Simulation summary

When MnRb2F4 [I4/mmm, no. 139] is calculated with r2SCAN+rVV10 (remark: not the ground state), the mean atomic volume is 17.3 Å3/atom.
When Hg3STe2 [P63mc, no. 186] is calculated with PET-OMAD-S (machine-learned potential), the min. optical phonon freq. at Γ (imag. as negative) is 11.79 cm⁻¹.
When Sn7GeAs8Se8 [P2, no. 3] (at 4 GPa) is calculated with r2SCAN+D3(BJ), the min. optical phonon freq. at Γ (imag. as negative) is 27.75 cm⁻¹.
We ran HSE12 on Cs2TeF4Br2 [I4/mmm, no. 139] and found that its mean atomic volume is 32.7 Å3/atom.
We ran r2SCAN+SOC on Ta3W3N4 [P4mm] and found that its DOS near EF (about ±0.2 eV) is 0.276 states/eV per atom.
When Hf3TaC4 [I4/mmm] is calculated with r2SCAN+SOC, the DOS near EF (about ±0.2 eV) is 0.179 states/eV per atom.
When TiSrGe [P4/nmm, no. 129] (in the unit cell of SrMnGe) is calculated with PBEsol, the average nearest-neighbour interatomic distance is 2.777 Å and the average of the 4 shortest interatomic distances from the Ti site is 2.624 Å.
We ran LDA on Fe3Ge [Pm-3m] (+0.8% biaxial strain in the (001) plane) and found that its net magnetization is 1.56 Bohr magnetons per atom. Experiment gives unstrained Fe3Ge (Pm-3m) a net moment of 1.65 μB/atom (by magnetisation measurements).
We ran LDA on NbZr3Hf2N6 [P-62m, no. 189] and found that its DOS near EF (about ±0.4 eV) is 0.315 states/eV per atom.
When Mg2ZnO3 [Immm] (at 2 GPa) is calculated with PBEsol, the min. optical phonon freq. at Γ (imag. as negative) is 163.4 cm⁻¹, the directionally averaged lattice thermal conductivity κL at 300 K is 18.62 W/m·K and the isotropic average of the lattice thermal conductivity tensor at 300 K in the absence of isotopic disorder is 19.11 W/m·K.
We ran PET-MAD-S 1.6 (machine-learned potential) on AgPtMg2 [Cmmm, no. 65] and found that its min. optical phonon freq. at Γ (imag. as negative) is 22.48 cm⁻¹.
We ran HSE06 on Ga2InAlN2As2 [Pm, no. 6] and found that its calculated band gap Eg is 0.48 eV.
We ran WC on KBaBiI6 [P312] (remark: without LO-TO splitting) and found that its highest optical phonon frequency at Γ is 123 cm⁻¹.
When InGaZnO4 [R3m] (-0.75% uniaxial strain along [1-100]) is calculated with r2SCAN, the average transverse strain is 0.264 %.
When SnNb5 [Cmmm, no. 65] is calculated with r2SCAN, the formation enthalpy is -0.13 eV per atom.
When ZnHfMg [P4/nmm, no. 129] is calculated with BLYP (remark: without LO-TO splitting), the highest optical phonon frequency at Γ is 255 cm⁻¹.